Q: What does r²SCAN give for tetragonal NiRu2W (P4/mmm, tetragonal)?
A: The lattice constant a is 3.826 Å, the lattice constant c is 3.648 Å, the density is 13.82 g/cm³ and the mean distance to the nearest neighbour is 2.643 Å.

Task: estimate the GGA-PBEsol result for hexagonal Fe6HfGe4Si2 (P6/mmm, hexagonal) (remark: doubtful).
Answer: lattice constant a 4.920 Å, lattice constant c 7.872 Å, density 8.656 g/cm³ and mean distance to the nearest neighbour 2.437 Å

Q: What does r²SCAN give for CaSn2Te3 (Immm)?
A: The lattice constant a is 4.522 Å, the lattice constant b is 6.375 Å, the lattice constant c is 13.62 Å, the density is 5.585 g/cm³ and the mean distance to the nearest neighbour is 3.188 Å.

Q: What does r²SCAN give for orthorhombic Nb3Zr3N4O6 (Amm2, orthorhombic)?
A: The lattice constant a is 10.52 Å, the lattice constant b is 4.018 Å, the lattice constant c is 10.31 Å, the density is 5.366 g/cm³ and the mean distance to the nearest neighbour is 2.054 Å.

Task: estimate the HSE06+D3 result for C16H4Br4N4 (P-1) (+2.4% biaxial strain in the (100) plane).
Answer: lattice constant a 5.906 Å, lattice constant b 6.228 Å, lattice constant c 11.63 Å, density 2.325 g/cm³, mean distance to the nearest neighbour 1.339 Å and shortest distance from Br to its first shell of neighbours 1.873 Å

Task: estimate the GGA-PBEsol result for hexagonal SnPt2U (P6_3/mmc, hexagonal) (under biaxial strain of +2.4% in the (0001) plane).
Answer: lattice constant a 4.228 Å, lattice constant c 11.03 Å, density 14.53 g/cm³, mean distance to the nearest neighbour 2.764 Å, shortest distance from Pt to its first shell of neighbours 2.724 Å and longest distance from Pt to its first shell of neighbours 2.811 Å

Q: What does GGA-PBEsol give for Fe3Al (Fm-3m) (-3.6% uniaxial strain along [111])?
A: The lattice constant a is 5.618 Å, the density is 7.295 g/cm³, the mean distance to the nearest neighbour is 2.360 Å, the shortest distance from Fe to its first shell of neighbours is 2.356 Å, the longest distance from Fe to its first shell of neighbours is 2.458 Å and the mean transverse strain is 0.607 %.
Experiment gives unstrained Fe3Al (BiF3 type (D03), Fm-3m) a = 5.792 Å. Experiment gives unstrained Fe3Al (DO3, Fm-3m) a density of 6720 kg/m³ (nominal Fe3Al, alloy listed with about 2.5 wt% Cr and 1 wt% Nb).

Q: What does HSE06+D3 give for GeS2 (P42/nmc) (at 3 GPa)?
A: The lattice constant a is 3.432 Å, the lattice constant c is 10.50 Å, the density is 3.671 g/cm³, the mean distance to the nearest neighbour is 2.213 Å, the shortest distance from S to its first shell of neighbours is 2.213 Å and the longest distance from S to its first shell of neighbours is 2.213 Å.
In experiments on GeS2 (P42/nmc) at ambient pressure, a = 3.469, c = 10.975 Å (powder, Rietveld refinement). In experiments on GeS2 (β (low-temperature form)) at ambient pressure, the density is 2.99 g/cm³.

Task: estimate the r²SCAN result for trigonal B4NP2As (P3m1, trigonal) (external pressure of 5 GPa).
Answer: lattice constant a 3.084 Å, lattice constant c 10.20 Å, density 3.836 g/cm³, mean distance to the nearest neighbour 1.822 Å, shortest distance from P to its first shell of neighbours 1.900 Å and longest distance from P to its first shell of neighbours 1.959 Å

Task: estimate the r²SCAN+D3(BJ) result for triclinic C12H16NiO2S8 (P-1, triclinic) (external pressure of 2 GPa).
Answer: lattice constant a 7.302 Å, lattice constant b 7.559 Å, lattice constant c 8.604 Å, density 2.010 g/cm³, mean distance to the nearest neighbour 1.294 Å and shortest distance from C to its first shell of neighbours 1.087 Å

Q: What does r²SCAN give for orthorhombic Ta2Sr2O7 (Cmc2_1, orthorhombic) (uniaxial strain ∥ [010]: -0.75%)?
A: The lattice constant a is 3.970 Å, the lattice constant b is 27.15 Å, the lattice constant c is 5.717 Å, the density is 6.996 g/cm³, the mean distance to the nearest neighbour is 2.040 Å and the shortest distance from O to its first shell of neighbours is 1.858 Å.
When Ta2Sr2O7 (Cmc21) is measured, a = 3.94, b = 27.15, c = 5.692 Å (diffraction, on the paper's own axes).

Q: What does r²SCAN give for rhombohedral Sn4CuPd2 (R-3m, rhombohedral)?
A: The lattice constant a is 4.304 Å, the lattice constant c is 27.22 Å, the density is 8.573 g/cm³, the mean distance to the nearest neighbour is 2.674 Å, the shortest distance from Cu to its first shell of neighbours is 2.594 Å and the longest distance from Cu to its first shell of neighbours is 2.779 Å.

Q: What does GGA-PBEsol give for MgLaZn2In (F222) (I-4m2 order)?
A: The lattice constant a is 6.175 Å, the lattice constant b is 6.191 Å, the lattice constant c is 11.43 Å, the density is 6.217 g/cm³ and the mean distance to the nearest neighbour is 2.724 Å.

Task: estimate the HSE06 result for orthorhombic Ga2STe2 (Imm2, orthorhombic) (under biaxial strain of +0.75% in the (100) plane).
Answer: lattice constant a 4.134 Å, lattice constant b 12.09 Å, lattice constant c 5.961 Å, density 4.758 g/cm³, mean distance to the nearest neighbour 2.399 Å and strain normal to the (100) plane -0.133 %

Q: What does GGA-PBEsol give for cubic Ni7Rh (Fm-3m, cubic)?
A: The lattice constant a is 7.036 Å, the density is 9.798 g/cm³, the mean distance to the nearest neighbour is 2.487 Å, the shortest distance from Rh to its first shell of neighbours is 2.487 Å and the longest distance from Rh to its first shell of neighbours is 2.487 Å.

Q: What does HSE06+D3 give for monoclinic C2H12N12O4 (C2/c, monoclinic) (external pressure of 2 GPa)?
A: The lattice constant a is 20.08 Å, the lattice constant b is 4.127 Å, the lattice constant c is 14.67 Å, the density is 1.752 g/cm³, the mean distance to the nearest neighbour is 1.131 Å and the shortest distance from O to its first shell of neighbours is 0.986 Å.
When C2H12N12O4 (C2/c) is measured, a = 20.62, b = 4.31, c = 15.051 Å (173 K, X-ray diffraction, on the paper's own axes).

Q: What does r²SCAN give for Mg3La4Ge (P4/mmm) (+0.5% biaxial strain in the (110) plane)?
A: The lattice constant a is 3.996 Å, the lattice constant c is 15.20 Å, the density is 4.798 g/cm³, the mean distance to the nearest neighbour is 3.306 Å, the shortest distance from Mg to its first shell of neighbours is 3.417 Å and the longest distance from Mg to its first shell of neighbours is 3.996 Å.

Task: estimate the GGA-PBEsol result for GdMn2Si2 (I4/mmm) (+1.6% biaxial strain in the (001) plane).
Answer: lattice constant a 3.920 Å, lattice constant c 10.12 Å, density 6.904 g/cm³, mean distance to the nearest neighbour 2.484 Å, shortest distance from Si to its first shell of neighbours 2.346 Å and longest distance from Si to its first shell of neighbours 2.482 Å
In the lab, unstrained GdMn2Si2 (I4/mmm) shows a = 3.947 Å (X-ray diffraction).

Q: What does r²SCAN give for Ba2ZnAl (Imm2) (-1.5% biaxial strain in the (100) plane)?
A: The lattice constant a is 4.097 Å, the lattice constant b is 5.695 Å, the lattice constant c is 10.95 Å, the density is 4.771 g/cm³ and the mean distance to the nearest neighbour is 3.018 Å.

Task: estimate the GGA-PBEsol result for rhombohedral Cu3NiCo4 (R-3m, rhombohedral).
Answer: lattice constant a 4.965 Å, lattice constant c 12.16 Å, density 9.305 g/cm³, mean distance to the nearest neighbour 2.483 Å, shortest distance from Co to its first shell of neighbours 2.483 Å and longest distance from Co to its first shell of neighbours 2.483 Å

Q: What does GGA-PBEsol give for cubic MnUBa2S6 (Fm-3m, cubic)?
A: The lattice constant a is 9.832 Å, the density is 5.311 g/cm³, the mean distance to the nearest neighbour is 2.626 Å, the shortest distance from U to its first shell of neighbours is 2.517 Å and the longest distance from U to its first shell of neighbours is 2.517 Å.

Q: What does r²SCAN give for Zr6CuSn (Pm-3) (+1% uniaxial strain along [111])?
A: The lattice constant a is 5.545 Å, the density is 7.109 g/cm³, the mean distance to the nearest neighbour is 2.801 Å, the shortest distance from Sn to its first shell of neighbours is 3.106 Å, the longest distance from Sn to its first shell of neighbours is 3.123 Å and the mean transverse strain is -0.303 %.

Task: estimate the HSE06 result for In2AlPAs2 (P3m1) (at 1.5 GPa).
Answer: lattice constant a 4.132 Å, lattice constant c 20.32 Å, density 4.836 g/cm³, mean distance to the nearest neighbour 2.498 Å, shortest distance from Al to its first shell of neighbours 2.430 Å and longest distance from Al to its first shell of neighbours 2.496 Å

Q: What does GGA-PBEsol give for orthorhombic Co3Mn2Si (Cmmm, orthorhombic) (under biaxial strain of -1.5% in the (001) plane)?
A: The lattice constant a is 3.888 Å, the lattice constant b is 11.73 Å, the lattice constant c is 5.658 Å, the density is 8.102 g/cm³, the mean distance to the nearest neighbour is 2.379 Å and the shortest distance from Mn to its first shell of neighbours is 2.398 Å.